Simulation summary

Crystal, Space group, System, Functional, Cell volume per atom [Å^3/atom], observed
AsSbSeTe2, "Cm, No. 8", -, PET-MAD-S 1.6+D3(BJ) (machine-learned potential), 28.6, -
Cu2ZnTiSe4, I-42m, -, r2SCAN, 22.0, -
zinc blende Sn0.5Ge0.5, -, -, PET-OMAD-S (machine-learned potential), 28.5, -
ordered Ge0.5Si0.5O2, "Cmmm, No. 65", -, PET-OMat-S (machine-learned potential), 8.9, -
ordered W0.5Mo0.5Ge0.25Si1.75, "P4mm, No. 99", -1.2% (001) biaxial strain, r2SCAN, 13.3, -
SnO2, "Cc, No. 9", -, MACE-MPA-0 (machine-learned potential), 23.1, SnO2 (P42/mnm): volume 11.91 Å³/atom (diffraction)
α-GaN, -, +1.5% (11-20) biaxial strain, PET-MAD-S 1.6 (machine-learned potential), 11.6, unstrained GaN (P63mc): volume 11.52 Å³/atom (diffraction)
TiSiO4, "P-42_1m, No. 113", -, PBEsol, 9.1, -
B2 NbRu, "Pm-3m, No. 221", -, PBEsol, 15.4, volume 16.14 Å³/atom (diffraction)
Ba2ZrTiO6, P4/mmm, +1.2% uniaxial strain along [110], MACE-MPA-0+D3(BJ) (machine-learned potential), 14.1, -
CdBeZn2Se2Te2, Cmm2, -, PBE, 26.2, -
SnZnSeTe, Pm, -, LDA, 27.3, -
MgW, Cmmm, -, SCAN, 16.4, MgW (P2/c): volume 32.58 Å³/atom (diffraction)
SnSi2Ge3, "Cc, No. 9", +0.75% (001) biaxial strain, GFN1-xTB (tight binding), 24.6, -
ordered WSnS1.5Se2.5, "P3m1, No. 156", at 8 GPa, PBE+D3(BJ), 18.8, -
CuAl3, "I4/mmm, No. 139", -, MACE-MPA-0 (machine-learned potential), 15.1, -